In the lab, unstrained Cu2ZnSiTe4 (tetragonal, I-42m) shows a band gap of 1.47 eV. stannite Cu2ZnSiTe4 (I-42m) (-2.4% biaxial strain in the (100) plane) was studied in HSE06, where its calculated direct gap E_g,dir equals 1.100 eV.

ordered Sc₀.₅Ga₀.₅N (P3m1, no. 156) was studied in PBEsol (remark: without LO-TO splitting), where its highest optical phonon frequency at Γ equals 618 cm⁻¹.

Within rVV10, SbAlSe3 (R3m) is found to have a calculated E_gap of 0.43 eV.

Ag₅SnSb (silver tin antimonide) (P4/mmm, no. 123) was studied in HSE06 (remark: without LO-TO splitting), where its highest optical phonon frequency at Γ equals 153 cm⁻¹.

CaHP (Pnma, no. 62) was studied in HSE06, where its calculated E_gap equals 1.47 eV.

Within HSE06, the Ru-Pt-Al compound Ru₃PtAl₄ (Pmmm, no. 47) is found to have a ΔE_f of -1.03 eV/atom.

Zn₃AgKS₂O₂ (Cm, no. 8) was studied in r2SCAN, where its effective mass of electrons equals 0.24 m0.

Within PBEsol, HgP2 (P63/mmc) is found to have a ΔE_f of 0.04 eV/atom.

Within MS0, ThTeF2 (Pmmn) (remark: doubtful) is found to have a m_h* (harmonic average over directions) of 0.510 m0.

Within r²SCAN+SOC, the Pd-Au-Ag-In compound PdAuAgIn (I4̄m2, no. 119) (biaxially strained by -3.6% in the (100) plane, cell otherwise fixed) is found to have an electronic density of states near the Fermi level (within about 0.2 eV) of 0.333 states/eV per atom, a mean Fermi velocity ⟨v_F⟩ of 10.49 10⁵ m/s, a strain energy of 45.15 meV per atom and an average of the two in-plane principal stresses (tension taken as positive) of -12.97 GPa.

Within r2SCAN, AlB2-type zirconium boride (P6/mmm, no. 191) (+2.25% shear deformation between [112̄0] and [11̄00]) is found to have a mean distance to the closest neighbouring atom of 2.050 Å, a minimum first-shell distance around B of 1.806 Å and a maximum first-shell B–neighbour separation r_max of 1.851 Å.

Within r2SCAN, Y₂O₂Se (yttrium oxyselenide) (P3̄m1, no. 164) (ε_[112̄0] = -2%, uniaxial) is found to have an atomic volume of 17.2 A^3/atom.

SnFe₃Ge₂ (tin iron germanide) (P6/mmm, no. 191) (ε_[112̄0] = -1%, uniaxial) was studied in PBEsol (remark: without LO-TO splitting), where its highest optical phonon frequency at Γ equals 314 cm⁻¹.

ordered Mg₀.₇₅Zn₀.₂₅S (R3̄m, no. 166) was studied in r²SCAN+D4, where its calculated E_gap equals 2.32 eV.

the Ca-Y-Lu-Co compound Ca₃YLu₂Co₆ (Cmmm, no. 65) was studied in PBEsol, where its bulk modulus B_0 equals 75 GPa.

Ac₃LuO₆ (actinium lutetium oxide) (Cm, no. 8) was studied in optB88-vdW (remark: doubtful: it includes the strain energy of another functional's geometry), where its ΔE_f equals -3.65 eV/atom.

Cu₂MgGeTe₄ (I4̄2m, no. 121) was studied in HSE06, where its atomic volume equals 28.6 A^3/atom.

BaLiOH (P4/nmm, no. 129) was studied in r2SCAN, where its effective mass of electrons equals 0.49 m0.

Within evGW0@r²SCAN, CdPb3S3Se (Pmmm) is found to have a calculated E_gap of 0.68 eV.

the Nb-W-Al compound Nb₂W₃Al (R3̄m, no. 166) was studied in r2SCAN, where its phonon resistivity ρ_ph perpendicular to c at T = 300 K equals 19.71 micro-ohm cm, its 300 K lattice-scattering resistivity along c equals 20.66 micro-ohm cm, its electron-phonon coupling parameter equals 0.323 and its electron mean free path λ (300 K) equals 6.940 nm.

When MnAlGe (P4/nmm) is measured, the ordered moment is 1.4 μB (powder, for Mn, neutron diffraction). Within LDA, C38-type manganese aluminum germanide is found to have an electronic density of states near the Fermi level (within about 0.2 eV) of 0.606 states/eV per atom, a spin polarization near E_F of -29.11 % and a maximum spin magnetic moment on a single atom of 2.037 μ_B.

Ga3TeSe2 (Cm) was studied in r²SCAN+D3(BJ), where its m_h* (harmonic average over directions) equals 0.315 m0.

Cu2InAlSSe3 (P1) was studied in r2SCAN (remark: without LO-TO splitting), where its highest optical phonon frequency at Γ equals 403 cm⁻¹.

Within PBEsol, Mg₂HgZn₂Te₅ (magnesium mercury zinc telluride) (R3m, no. 160) is found to have a lowest ω_opt(Γ) (< 0 if imaginary) of 16.63 cm⁻¹.